| crystal | space group | case | functional | average volume per atom [Å³/atom] | experimental value |
|---|---|---|---|---|---|
| SnGeSi4 | Pmma | 2 + 2 superlattice | PET-OMat-S (machine-learned potential) | 23.2 | - |
| Ba2F2IBr | P4mm | 1 + 1 superlattice | DFT (PBEsol) | 26.7 | - |
| In2NSb | P-4m2 | - | optB88-vdW | 25.3 | - |
| Fe4PdPtNi2 | P4/mmm | (1+1) SL | DFT (PBEsol) | 12.1 | - |
| TaNbCN | P3m1 | (4+4) SL | DFT (PBE) | 11.3 | - |
| CdMgO2 | P-4m2 | - | MACE-MPA-0 (machine-learned potential) | 14.5 | - |
| CdZn3SeSTe2 | P3m1 | (2+2) SL | optB86b-vdW | 26.4 | - |
| SiSn | P-6m2 | - | GFN1-xTB (tight binding) | 27.3 | - |
| ScAlIn2N4 | P2/m | (1+1) SL | PET-OMat-S (machine-learned potential) | 11.5 | - |
| YNbO4 | P21 | - | DFT (PBE) | 12.2 | YNbO4 (C2/c): volume = 12.22 Å³/atom (diffraction) |
| Pb4GeCSn2 | P3m1 | (1+1) SL | PET-OMAD-S (machine-learned potential) | 31.4 | - |
| Pb2SSe | P3m1 | - | PET-MAD-S 1.6 (machine-learned potential) | 28.7 | - |
| HgZnSeS | P3m1 | - | PET-OMat-S+D3(BJ) (machine-learned potential) | 24.2 | - |
| In3GaAs2P2 | Pm | 2 + 2 superlattice | PBE+D3(BJ) | 26.1 | - |
| Hg2PbGeO6 | R32 | (2+2) SL | DFT (PBE) | 13.3 | - |
| MoNiCuAl | Pmmm | - | DFT (PBEsol) | 12.8 | - |
| SnGe | R-3m | - | PET-OMAD-S (machine-learned potential) | 28.8 | - |
| PbSnSTe | R3m | - | DFT (r2SCAN) | 29.4 | - |
| Fe2Co2PdPtNi2 | Pmmm | (2+2) SL | EAM (force field) | 12.0 | - |
| HfTaNb2C4 | P-6m2 | (2+2) SL | MACE-MPA-0 (machine-learned potential) | 13.4 | - |
| BeBrCl | Pban | 2 + 2 superlattice | PBE+D3(BJ) | 24.6 | - |
| Al2AsP | P3m1 | (2+2) SL | DFT (PBEsol) | 21.7 | - |
| Ga2ScAlAs4 | Pc | (2+2) SL | PET-OMAD-S+D3(BJ) (machine-learned potential) | 23.4 | - |
| Ag2TaNbO6 | R-3 | (1+1) SL | DFT (PBEsol) | 11.9 | - |
| Cd2ZnS2Te | Imm2 | - | SevenNet-0 (machine-learned potential) | 27.2 | - |
| NaAgCl2 | P4/mmm | (1+1) SL | BLYP | 23.7 | - |
| MoSiC2 | P63mc | - | PW91 | 11.8 | - |
| InAlNSb | P3m1 | - | DFT (PBEsol) | 21.4 | - |
| HfSTe | P3m1 | - | PBE+D3(BJ) | 25.1 | - |
| CuAu-ordered Ga2PAs | P-4m2 | - | DFT (PBEsol) | 21.3 | - |
| Lu2PBi | R-3m | - | DFT (PBEsol) | 24.1 | - |
| LiGaS2 | P-3m1 | - | PET-OMAD-S+D3(BJ) (machine-learned potential) | 15.5 | LiGaS2 (Pna21): volume = 20.01 Å³/atom (diffraction) |